First-principles data

TiTaO4 (titanium tantalum oxide) (I-4m2)
functional: r2SCAN meta-GGA
average volume per atom: 12.6 Å^3/atom

SrAg2SnS3Se (P1), -1.5% uniaxial strain along [010]
functional: r2SCAN meta-GGA
average volume per atom: 24.7 Å^3/atom

intermetallic Ta4Mo3 (R3m)
functional: PET-OMAD-S (machine-learned potential)
average volume per atom: 16.5 Å^3/atom

AgScSiSe4 (I-4)
functional: r2SCAN-L
average volume per atom: 26.1 Å^3/atom

intermetallic RhPd3 (Cmmm)
functional: r2SCAN meta-GGA
average volume per atom: 14.6 Å^3/atom

r-BN (R3m)
functional: r2SCAN+rVV10
average volume per atom: 8.8 Å^3/atom
expt.: BN (F-43m): volume 5.91 Å³/atom (diffraction)

intermetallic YPd2Zn (R-3m)
functional: r2SCAN meta-GGA
average volume per atom: 18.6 Å^3/atom

intermetallic HfCrPt6 (P4/mmm)
functional: DFT (PBEsol)
average volume per atom: 15.1 Å^3/atom